Formula; Space group; Case; Theory; Remark; Result; lab value
tetragonal NbW2Ge3Si3; I4mm; +2% biaxial strain parallel to (100); r²SCAN+rVV10; -; electronic density of states near the Fermi level (within about 0.2 eV) 0.229 states/eV per atom; -
SnSi2; I4/mmm; -; DFT (LDA); -; "electronic density of states near the Fermi level (within about 0.2 eV) 0.469 states/eV per atom; Fermi-surface average of v_F 11.79 10⁵ m/s"; -
hexagonal In7Sn; P-6m2; -; TPSS; doubtful; electronic density of states near the Fermi level (within about 0.2 eV) 0.512 states/eV per atom; -
orthorhombic ZrTi2Si2Ge; Cmmm; -0.75% uniaxial deformation along [100]; rSCAN; -; "electronic density of states near the Fermi level (within about 0.2 eV) 0.504 states/eV per atom; strain energy per atom 0.462 meV per atom; axial stress under uniaxial loading (tensile positive) -1.298 GPa"; -
monoclinic WNb; P2_1/m; -; DFT-PBE; -; "electronic density of states near the Fermi level (within about 0.2 eV) 0.623 states/eV per atom; Fermi-surface average of v_F 6.499 10⁵ m/s"; -
cubic Ge; Ia-3; -; LAK; -; electronic density of states near the Fermi level (within about 0.2 eV) 0.076 states/eV per atom; -
Na2AgSn; P63/mmc; -; DFT-PBE; -; electronic density of states near the Fermi level (within about 0.2 eV) 0.559 states/eV per atom; -
AlB2-type MgB2; P6/mmm; at 9 GPa; DFT-PBE; -; "electronic density of states near the Fermi level (within about 0.2 eV) 0.227 states/eV per atom; Fermi-surface average of v_F 8.502 10⁵ m/s; Drude plasma energy ħω_p averaged over directions 7.258 eV; in-plane Drude plasma frequency 7.315 eV; c-axis Drude plasma frequency 7.141 eV; ⟨ρλ⟩ (orientational average) 8.708 10⁻¹⁶ Ω m²"; "MgB2 (P6/mmm): plasma energy = 6.3 eV (roughly, along c, from the spectral weight below 1.7 eV, at room temperature, by ellipsometry and reflectivity, on a single crystal); MgB2 (P6/mmm) at ambient pressure: plasma energy = 6.3 eV (in the basal plane, 295 K, ellipsometry and reflectivity)"
Ti2CGe MAX phase; P63/mmc; +3% uniaxial strain along [0001], other dimensions held; DFT-r2SCAN; doubtful; electronic density of states near the Fermi level (within about 0.2 eV) 0.407 states/eV per atom; -
orthorhombic Fe2GaN3; Imm2; +2.4% biaxial strain parallel to (100); DFT-PBE; -; "electronic density of states near the Fermi level (within about 0.2 eV) 0.657 states/eV per atom; strain energy per atom 12.49 meV per atom; avg. in-plane stress (+ = tension) 7.942 GPa"; -
tetragonal InLiSe; P4/mmm; -; DFT-PBE; doubtful; "electronic density of states near the Fermi level (within about 0.2 eV) 0.355 states/eV per atom; Fermi-surface average of v_F 6.903 10⁵ m/s"; -
cubic Zr3Cu; Pm-3m; -0.5% uniaxial deformation along [111]; DFT-PBEsol; -; "electronic density of states near the Fermi level (within about 0.2 eV) 1.207 states/eV per atom; Fermi-surface average of v_F 3.015 10⁵ m/s; strain energy per atom 0.133 meV per atom; axial stress under uniaxial loading (tensile positive) -0.425 GPa"; -
cubic ScLiSn; F-43m; -; DFT-r2SCAN; -; "electronic density of states near the Fermi level (within about 0.2 eV) 0.156 states/eV per atom; Fermi-surface average of v_F 4.038 10⁵ m/s"; -
RuPd4AlI2; -; sheet; rSCAN; -; electronic density of states near the Fermi level (within about 0.2 eV) 0.707 states/eV per atom; -
orthorhombic FeNi7; Cmmm; +2.4% strain along the [001] axis, no transverse cell relaxation; DFT-PBEsol; -; "electronic density of states near the Fermi level (within about 0.2 eV) 1.298 states/eV per atom; spin polarization ratio near the Fermi energy -72.92 %; highest spin moment of any atom 2.779 μB; strain energy per atom 6.724 meV per atom; axial stress under uniaxial loading (tensile positive) 8.352 GPa"; -
rhombohedral Ag3Zn; R-3m; -; DFT-PBEsol; -; "electronic density of states near the Fermi level (within about 0.2 eV) 0.251 states/eV per atom; Fermi-surface average of v_F 11.96 10⁵ m/s; Voigt–Reuss–Hill shear modulus 34.57 GPa; isotropic Young's modulus in the Voigt–Reuss–Hill (VRH) scheme 94.32 GPa; elastic modulus C11 180.0 GPa; elastic modulus C12 89.39 GPa"; -
tetragonal CsO2; -; at p = 0.5 GPa; DFT-PBEsol; -; "electronic density of states near the Fermi level (within about 0.2 eV) 2.058 states/eV per atom; Fermi-surface average of v_F 1.023 10⁵ m/s"; -
tetragonal ordered Hf0.25Ti0.75N; P4/mmm; +3% biaxial strain parallel to (100); DFT-PBEsol; -; electronic density of states near the Fermi level (within about 0.2 eV) 0.430 states/eV per atom; -
theta-Ni2Si; P63/mmc; at 6 GPa; DFT (LDA); -; electronic density of states near the Fermi level (within about 0.2 eV) 0.537 states/eV per atom; -
hexagonal TaTiC2; P-6m2; -; DFT-PBE; -; "electronic density of states near the Fermi level (within about 0.2 eV) 0.305 states/eV per atom; Fermi-surface average of v_F 5.794 10⁵ m/s"; -
cubic GdLaNi4; F-43m; with the lattice vectors of GdLaPt4; DFT-PBEsol; doubtful; "electronic density of states near the Fermi level (within about 0.2 eV) 0.561 states/eV per atom; spin polarization ratio near the Fermi energy -2.39 %"; -
hexagonal TaZrS4; P-6m2; with the lattice vectors of TaMoS4; PBE+D3(BJ); -; electronic density of states near the Fermi level (within about 0.2 eV) 0.414 states/eV per atom; -
hexagonal SiC; P6_3/mmc; -; DFT-r2SCAN; -; "electronic density of states near the Fermi level (within about 0.2 eV) 0.072 states/eV per atom; relative total energy (P3m1 phase taken as zero) 859.7 meV per atom"; -
tetragonal InH2F; P4/mmm; +1.5% uniaxial deformation along [001]; optB86b-vdW; -; electronic density of states near the Fermi level (within about 0.2 eV) 0.068 states/eV per atom; -
monoclinic Sn2SiC; Cm; -; DFT-PBEsol; -; electronic density of states near the Fermi level (within about 0.2 eV) 0.315 states/eV per atom; -
Pt2GeSi; Pmc21; -3% biaxial strain in the (001) plane; PW91; -; electronic density of states near the Fermi level (within about 0.2 eV) 0.258 states/eV per atom; -
fcc Pd; -; at p = 2.5 GPa; DFT-r2SCAN; -; "electronic density of states near the Fermi level (within about 0.2 eV) 2.043 states/eV per atom; Fermi-surface average of v_F 2.967 10⁵ m/s; Drude plasma energy ħω_p averaged over directions 7.382 eV; ⟨ρλ⟩ (orientational average) 4.424 10⁻¹⁶ Ω m²"; Pd (Fm-3m) at ambient pressure: plasma energy = 6.5 eV (crystalline, Drude range up to 0.16 eV, damping 0.16 eV, optical)
monoclinic AuIn3; C2/m; -2.25% biaxial strain parallel to (001); DFT (LDA); -; electronic density of states near the Fermi level (within about 0.2 eV) 0.393 states/eV per atom; -
NbWS3Se; P3m1; -; PBE+D3(BJ); -; "electronic density of states near the Fermi level (within about 0.2 eV) 0.451 states/eV per atom; Drude plasma energy ħω_p averaged over directions 2.319 eV; in-plane Drude plasma frequency 2.716 eV; c-axis Drude plasma frequency 1.175 eV; ⟨ρλ⟩ (orientational average) 27.50 10⁻¹⁶ Ω m²; (ρλ)_ab 19.77 10⁻¹⁶ Ω m²"; -
monoclinic Hf2Zr2Si3Ge; Pm; +2.4% biaxial strain parallel to (001); SCAN; -; electronic density of states near the Fermi level (within about 0.2 eV) 0.258 states/eV per atom; -
tetragonal ordered CuS0.5Se0.5; P4mm; -; DFT (LDA); -; "electronic density of states near the Fermi level (within about 0.2 eV) 0.662 states/eV per atom; Fermi-surface average of v_F 4.453 10⁵ m/s; Voigt–Reuss–Hill shear modulus 19.36 GPa; isotropic Young's modulus in the Voigt–Reuss–Hill (VRH) scheme 51.89 GPa; elastic modulus C11 94.12 GPa; elastic modulus C12 51.70 GPa"; -
beta′-NbRu; -; at p = 3 GPa; DFT-PBEsol; -; "electronic density of states near the Fermi level (within about 0.2 eV) 1.141 states/eV per atom; Fermi-surface average of v_F 4.734 10⁵ m/s"; -